Within HSE06, B2 TmCd is found to have a lattice constant a of 3.690 Å. When TmCd (Pm-3m) is measured, a = 3.663 Å (CsCl type, 298 K).

Within AM05, hexagonal terbium indate (TbInO3) [P6_3cm] is found to have a lattice constant a of 6.302 Å and a lattice constant c of 12.238 Å. Measurements on TbInO3 (P63cm) find a = 6.319, c = 12.295 Å (hexagonal YMnO3 type).

Within vdW-DF3-opt2, hcp Ho [P63/mmc] is found to have a lattice constant a of 3.538 Å and a lattice constant c of 5.508 Å. Measurements on it find a = 3.578, c = 5.618 Å (hcp, 297 K).

Within revTPSS, orthorhombic Ba5In4Te4S7 [Imm2] is found to have a lattice constant a of 4.404 Å, a lattice constant b of 39.161 Å and a lattice constant c of 7.385 Å. In experiments on it, a = 4.376, b = 39.11, c = 7.345 Å (293 K, diffraction, on the paper's own axes).

mullite-type Bi2Ga4O9 was studied in AM05, where its lattice constant a equals 7.957 Å, its lattice constant b equals 8.368 Å and its lattice constant c equals 5.937 Å. In experiments on it, a = 7.733, b = 8.173, c = 5.823 Å (293 K, diffraction, on the paper's own axes).

Within vdW-DF2, CdI2-type GeI2 [P-3m1] is found to have a lattice constant a of 4.449 Å and a lattice constant c of 7.148 Å. Measurements on it find a = 4.245 Å (CdI2 type).

Within PBEsol, PdSe [P42/mbc] is found to have a lattice constant a of 11.570 Å and a lattice constant c of 7.000 Å. Experimentally, it has a = 11.565, c = 6.998 Å.

Within HSE06, monoclinic Li2MoO3(TeO3) [P2_1/c] is found to have a lattice constant a of 5.360 Å, a lattice constant b of 13.167 Å, a lattice constant c of 8.430 Å and a cell angle β of 124.60 degrees.

CuFeS2 [I-42d] was studied in rev-vdW-DF2, where its lattice constant a equals 5.227 Å and its lattice constant c equals 10.305 Å. In experiments on it, a = 5.25 Å (chalcopyrite).

Within LAK, orthorhombic tetraindium triselenide (In4Se3) [Pnnm] is found to have a lattice constant a of 12.858 Å, a lattice constant b of 16.637 Å and a lattice constant c of 4.164 Å. As measured, In4Se3 (Pnnm) has a = 15.29, b = 12.307, c = 4.081 Å (orthorhombic layered, powder XRD, on the paper's own axes).

RbTiO(PO4) [Pna21] was studied in rVV10, where its lattice constant a equals 13.082 Å, its lattice constant b equals 6.571 Å and its lattice constant c equals 10.630 Å. In the lab, it shows a = 12.995, b = 6.518, c = 10.582 Å (diffraction, on the paper's own axes).

orthorhombic beryllium aluminium oxide (BeAl2O4) [Pnma] was studied in vdW-DF2, where its lattice constant a equals 9.603 Å, its lattice constant b equals 5.589 Å and its lattice constant c equals 4.502 Å. Experiment gives it a = 9.415 Å (X-ray diffraction, on the paper's own axes).

orthorhombic titanium(III) oxybromide (TiOBr) [Pmmn] was studied in r2SCAN+D4, where its lattice constant a equals 3.493 Å, its lattice constant b equals 3.766 Å and its lattice constant c equals 8.610 Å. Experiment gives it a = 3.485 Å (short in-plane axis, on the paper's own axes).

Within vdW-DF-cx, beta-lead difluoride is found to have a lattice constant a of 5.924 Å. Experiment gives it a = 5.94 Å (diffraction).

Within r2SCAN+D3, tetragonal sodium tetrahydridoborate [P4_2/nmc] is found to have a lattice constant a of 4.239 Å and a lattice constant c of 5.745 Å. Experimentally, NaBH4 (P42/nmc) has a = 4.332 Å (low-temperature tetragonal, below 190 K, X-ray diffraction).

alpha-dimanganese trioxide [Pbca] was studied in HSE06+D3, where its lattice constant a equals 9.358 Å, its lattice constant b equals 9.412 Å and its lattice constant c equals 9.318 Å. Experiment gives it a = 9.408, b = 9.449, c = 9.374 Å (2 K, neutron powder diffraction, on the paper's own axes).